Calculated properties

At the rVV10 level, FeSb2 [I4/mcm] (remark: not the ground state; doubtful) shows a relative total energy (Pnnm phase taken as zero) of 200.6 meV atom⁻¹.
At the PBEsol level, CuPt-ordered InGaSb2 [R3m] (+2% uniaxial strain along [11-20]) shows a mean atomic volume of 31.9 Å3/atom.
According to PBEsol, Mn3Fe5 [Cmm2] (at 9 GPa) has a computed E_gap of 0.00 eV.
According to Tersoff (force field), Ge3Si5 [Amm2] (-2% biaxial strain in the (100) plane) has a mean atomic volume of 20.4 Å3/atom.
At the LDA level, SnGeSi [Pm] shows a computed E_gap of 0.00 eV.
According to PBE, Mn3Fe2Ni5 [P4/mmm] (+0.75% biaxial strain in the (001) plane) has a (001) out-of-plane strain of -0.829 %.
According to vdW-DF-cx, CdZnSe2 [R3m] (-1% biaxial strain in the (0001) plane) has a computed E_gap of 0.78 eV. In the lab, unstrained CdZnSe2 (alloy, F-43m) shows a band gap of 2.1 eV (experimental value quoted from Adachi's 2009 compilation).
According to PBE, Pb2HfNbO6 [P4/mmm] (at 9 GPa) has a mean atomic volume of 13.3 Å3/atom.
According to PET-OMat-S (machine-learned potential), TiCoAl2 [R3m] (remark: without LO-TO splitting) has a highest phonon wavenumber at q = 0 (without LO–TO splitting) of 316 cm-1.
At the PBEsol level, VO2(B) [C2/m] (-3% uniaxial strain along [100], other dimensions held) shows a near-Fermi-level density of states (DOS, window half-width ≈ 0.4 eV) of 0.423 states/eV per atom, a spin polarization ratio near the Fermi energy of 73.95 %, a largest local magnetic moment (spin contribution) of 1.113 μB, a strain energy Es of 9.783 meV atom⁻¹ and an applied uniaxial stress (σ > 0 for tension) of -9.062 GPa.
At the PBEsol level, PdNiSi2 [P21/m] (-1% biaxial strain in the (001) plane) shows a near-Fermi-level density of states (DOS, window half-width ≈ 0.2 eV) of 0.339 states/eV per atom, a strain energy Es of 1.932 meV atom⁻¹ and a ⟨σ∥⟩ (tension positive) of -2.358 GPa.
According to PBE+D4, NaLiSe2 [P63/mmc] (remark: doubtful: it includes the strain energy of another functional's geometry) has an E_f of -0.78 eV/atom.
At the GFN1-xTB (tight binding) level, Ga2PAs [P3m1] shows a GH of 34.14 GPa, an aggregate Young's modulus Y (VRH) of 86.79 GPa, a stiffness matrix element C11 of 113.1 GPa, a stiffness matrix element C12 of 44.76 GPa, a stiffness matrix element C13 of 29.97 GPa and a stiffness matrix element C33 of 132.9 GPa.
According to RPBE, HfZrS4 [P-4m2] has a computed minimum direct band gap of 1.037 eV.
At the MACE-MPA-0+D3(BJ) (machine-learned potential) level, TiSnS4 [P3m1] shows a stiffness matrix element C44 of 11.19 GPa and a Poisson's ratio (Hill) of 0.263.
According to revPBE, a 2D sheet of SnSiSSe3 (remark: doubtful) has an ionization energy of 5.80 eV.
According to r2SCAN, novgorodovaite (CaCH2O3Cl) (+2% biaxial strain in the (001) plane) has a maximum distance from C to its first-shell neighbors of 1.263 Å and a (001) out-of-plane strain of -1.379 %.
According to LDA, WMoS3Se [P3m1] has a mean atomic volume of 17.7 Å3/atom.
At the PBE level, CaAl2HfO6 [Imm2] (at 4 GPa) shows a mean atomic volume of 10.0 Å3/atom.
At the PET-OMAD-S (machine-learned potential) level, MoPdGe [P-62m] (remark: without LO-TO splitting) shows a highest phonon wavenumber at q = 0 (without LO–TO splitting) of 288 cm-1.
At the PBEsol level, a sheet of WZrS4 (-1% uniaxial strain in its plane, at right angles to a shortest lattice vector) shows an electron work function of 6.09 eV.
At the Tersoff (force field) level, GeSi7 [R3] (+2.4% biaxial strain in the (0001) plane) shows a strain energy Es of 10.31 meV atom⁻¹ and a ⟨σ∥⟩ (tension positive) of 3.630 GPa.
According to AM05, BaSrRu2O6 [Imm2] (+3% uniaxial strain along [010]) has a computed E_gap of 0.00 eV.
At the PBEsol level, ZnPbPSb [I212121] shows a mean atomic volume of 27.5 Å3/atom.